Simulation summary

* C15b Laves phase MgSnCu4: r2SCAN meta-GGA density 7.726 g/cm³, mean distance to the nearest neighbour 2.607 Å, lattice constant a 6.990 Å, mean distance from the Sn site to its 16 nearest neighbours 2.931 Å; vs measured: a = 7.042 Å
* SrMgAlNbO6 (F-43m): HSE06 hybrid DFT volume 11.2 Å³/atom
* ZrTiCuIn (P4mm): MACE-MPA-0 (machine-learned potential) bulk modulus 95 GPa
* hexagonal VC2 (P6/mmm, #191), on the lattice of VB2: r2SCAN meta-GGA net magnetic moment 0.26 μB/atom
* monoclinic PbCd3S4 (Cm, #8), +2% biaxial strain in the (100) plane: HSE06 hybrid DFT computed band gap 1.79 eV
* hexagonal Nb4ZnC2S (P-6m2, #187): r2SCAN meta-GGA phonon-limited resistivity at 300 K 54.5 μΩ cm
* tetragonal AgCuIn2S4 (I-42m, #121): PET-OMat-S (machine-learned potential) elastic constant C44 26.81 GPa, Poisson's ratio (Hill average) 0.354, longitudinal speed of sound in a polycrystal 4.241 km/s, transverse speed of sound in a polycrystal 2.018 km/s, elastic Debye temperature 236.5 K
* monoclinic Ca3N2 (C2/m, #12): PET-MAD-S 1.6 (machine-learned potential) (remark: without LO-TO splitting) highest zone-center phonon frequency 537 cm-1
* orthorhombic MgZn3Se2Te2 (Amm2, #38): r2SCAN meta-GGA volume 26.6 Å³/atom
* monoclinic In2AlGaS4 (Cm, #8): DD-r²SCANH computed smallest direct gap 2.257 eV
* cubic BaMg (Pm-3m, #221): PET-OMAD-S (machine-learned potential) shear modulus (Hill average) 9.90 GPa, Young's modulus (Hill average) 24.74 GPa, elastic constant C11 23.16 GPa, elastic constant C12 13.04 GPa, elastic constant C44 15.49 GPa, Poisson's ratio (Hill average) 0.249
* rhombohedral GaAlSe3 (R32, #155): HSE06 hybrid DFT computed smallest direct gap 1.041 eV
* hcp Ag (P63/mmc, #194): WC computed band gap 0.00 eV; vs measured: Ag (phase not stated): band gap 0 eV (a metal, no gap)
* tetragonal MgGa2SiN4 (I-42m, #121), -3% biaxial strain in the (001) plane: MVS computed smallest direct gap 4.038 eV
* tetragonal In2SeCl4 (I4/mmm, #139): B1WC volume 29.6 Å³/atom
* orthorhombic YLu3Zr2P6 (Amm2, #38), +1.5% biaxial strain in the (010) plane: r2SCAN meta-GGA density of states within about 0.4 eV of the Fermi level 0.261 states/eV per atom, energy relative to the unstrained cell 7.810 meV/atom, mean in-plane stress, positive in tension 3.945 GPa